DFT results

Crystal & Space group & System & experiment & Functional & Remark & Calculated band gap [eV] \\
\hline
ordered Ga$_{0.75}$Al$_{0.25}$N & Cm, #8 & ordered, space group Cm, 33% unlike pairs & Ga0.75Al0.25N (alloy, P63mc): band gap 3.95 eV (film, 106 nm, 300 K, spectroscopic ellipsometry) & r2SCAN+D3(BJ) & - & 2.61 \\
CoNi2Si6 & P-3m1 & +2.4% uniaxial strain along [0001] & - & LDA & - & 0.00 \\
CdSnO$_{2}$ & P4/nmm, #129 & under 1.5 GPa pressure & - & HSE06@PBE & - & 1.34 \\
Bi2Sb2S3Te3 & R3m & +2% biaxial strain in the (001) plane & - & HSE06 & doubtful: the step to a band edge, which was taken from another method's bands, may not hold here & 0.48 \\
ordered AlP$_{0.8}$As$_{0.2}$ & R3m, #160 & cell parameters taken from Ga$_{5}$P$_{4}$As & - & B3LYP & - & 2.67 \\
Pb2SbBr & P3m1 & - & - & HSE06 & - & 0.60 \\
Al$_{3}$PAsSb & Imm2, #44 & - & - & r2SCAN+rVV10 & - & 1.31 \\
monoclinic sodium hexafluoroscandate & - & under biaxial strain of +1% in the (001) plane & - & r2SCAN & - & 7.80 \\
AgCu$_{2}$Al & P3m1, #156 & under 2.5 GPa pressure & - & PBEsol & - & 0.00 \\
Sr$_{6}$CN$_{2}$Te & P4/mmm, #123 & under 4 GPa pressure & - & HSE06@PBE & - & 0.78 \\
B1 silver chloride & - & -0.8% strain applied along the [001] axis & unstrained AgCl (Fm-3m): band gap 3.25 eV (0 K, indirect) & GW (G0W0@PBE) & - & 2.36 \\
Pt$_{2}$Re$_{2}$SeTe$_{7}$ & P3m1, #156 & - & - & LAK & - & 0.00 \\
Li$_{8}$NbO$_{6}$ & R$\bar{3}$, #148 & - & - & WC & - & 0.00 \\
ordered Sr$_{0.5}$Ca$_{0.5}$Br$_{2}$ & P4/nmm, #129 & cell parameters taken from SrPbBr$_{4}$ & - & HSE06@PBE & - & 3.96 \\
wurtzite boron arsenide & - & - & BAs (zincblende, F-43m): band gap 1.82 eV & revPBE+D3(BJ) & - & 1.18 \\
Fe$_{4}$Pt$_{3}$Pd & Cmmm, #65 & under biaxial strain of +1% in the (010) plane & - & RPBE & - & 0.00 \\